optB88-vdW run on NiNbO4 (001) (P2/c), 5.0 Å slab finished: largest spin moment on one atom = 0.709 μB
r2SCAN run on Rb3Cr2Cl9 (P63/mmc), tungsten-for-chromium substitution, substituted fraction x = 1/4 finished: largest spin moment on one atom = 2.648 μB
PBE run on MnBi2Se2Te2, sheet finished: largest spin moment on one atom = 4.193 μB
PBE run on L12 Fe3Ge (111), 6.2 Å slab finished: largest spin moment on one atom = 2.284 μB
PBE run on zirconia (Pbcn), neutral interstitial zirconium, 24-atom simulation cell (remark: doubtful) finished: largest spin moment on one atom = 0.343 μB
r2SCAN run on Cr2ICl5, isolated sheet finished: largest spin moment on one atom = 2.819 μB
PBEsol run on silver chromium disulfide (R3m) finished: largest spin moment on one atom = 2.831 μB; vs measured: ordered moment = 2.66 μB (for Cr, at 1.5 K, by neutron diffraction, on a powder)
PBE run on MgCoO2 (100) (Pmn21), 9.8 Å slab (remark: not the ground state) finished: largest spin moment on one atom = 2.362 μB
rSCAN run on H2Mg2SiO5 (Cm), neutral H vacancy (site 1 of 2), 40-atom cell (remark: doubtful: a label or description may not fit the structure that was computed) finished: largest spin moment on one atom = 0.726 μB
r2SCAN run on SnSi3C4 (P-43m), aluminum-for-tin substitution, substituted fraction x = 1/8 finished: largest spin moment on one atom = 0.042 μB
HSE06 run on Ba2HfRuO6 (P4/mmm) (remark: not the ground state) finished: largest spin moment on one atom = 1.553 μB
PBE+D3(BJ) run on VSn2S6 (C2/m), isolated sheet, 2L finished: largest spin moment on one atom = 1.011 μB